Simulation summary

monoclinic cesium gold sulfide CsAuS$_2$ (P2/c, monoclinic) by r²SCAN -> mean atomic volume 33.5 Å3/atom
RbK3Pt2C4 (P21/m) by r²SCAN+rVV10 -> mean atomic volume 23.8 Å3/atom
monoclinic O$_{15}$Se$_7$Sr (Pm, monoclinic) by r²SCAN+rVV10 -> mean atomic volume 14.5 Å3/atom
tetragonal osmium beryllium silicide OsBeSi (P4/nmm, tetragonal) by r²SCAN -> mean atomic volume 11.6 Å3/atom
tetragonal tantalum tungsten ruthenium boride Ta$_2$WRu$_5$B$_2$ (P4/mbm, tetragonal) by r²SCAN -> mean atomic volume 13.1 Å3/atom
chalcopyrite silver indium telluride by HSE -> mean atomic volume 34.2 Å3/atom; vs measured: volume 33.02 Å³/atom (diffraction)
rhombohedral Cl$_2$Li$_5$N (R-3m, rhombohedral) by r²SCANh -> mean atomic volume 13.4 Å3/atom
cubic lithium manganese oxide (Fd-3m, cubic) by GGA-PBE -> mean atomic volume 10.2 Å3/atom; vs measured: volume 9.98 Å³/atom (diffraction)